First-principles data

| formula | space group | system | functional | remark | result | experiment |
|---|---|---|---|---|---|---|
| MgZn2O3 | P-3m1 | neutral point defect Va_Zn, periodic cell with 24 atoms | DFT-PBEsol | - | theoretical max. energy gap near EF 2.110 eV; theoretical E_LUMO − E_HOMO 0.000 eV | MgZn2O3 (alloy, P63mc): band gap 3.99 eV (film, optical transmission) |
| Co2GaGe2 | P-3m1 | - | rMS-RPBEl | - | electronic DOS in a window of about ±0.2 eV centered on the Fermi energy 0.329 states/eV per atom | - |
| Cu6MoO8 | Pm-3 | - | DFT-PBEsol | - | electronic DOS in a window of about ±0.4 eV centered on the Fermi energy 0.557 states/eV per atom; spin polarisation of the electronic states near the Fermi level 23.17 %; max. atomic spin moment ms 1.187 Bohr magnetons | - |
| CaLaCuTe3 (010) surface | P2_1/m | t_film = 6.4 Å | DFT-HSE06 | - | surface energy 0.6 J/m² | - |
| Bi2Te3-type In2Te3 | - | point defect Sb_In, substitution level 1/14 | DFT (LDA) | doubtful: the cells may differ in a second way, such as a distortion that only some of them made, so their differences needn't come from the stated change | electronic DOS in a window of about ±0.4 eV centered on the Fermi energy 0.239 states/eV per atom | - |
| Ag2GaAl6 | C2/m | (100) surface, 12.7 Å film | r²SCAN-L | doubtful: it includes the strain energy of another functional's geometry | surface energy 0.9 J/m² | - |
| CdAl2SnO6 | R3 | neutral Al-on-Sn antisite, 40-atom cell, from the pure elements | DFT-PBEsol | - | E_form -1.3 eV | - |
| Mn23C6 | Fm-3m | Fe substituting for Mn (3-fold site), 1 in 23 | DFT-PBEsol | doubtful | unit-cell parameter a 10.23 Å; average of the 3 shortest interatomic distances from the doping site 2.025 Å; per-atom volume change ΔV/V0 -0.241 % | - |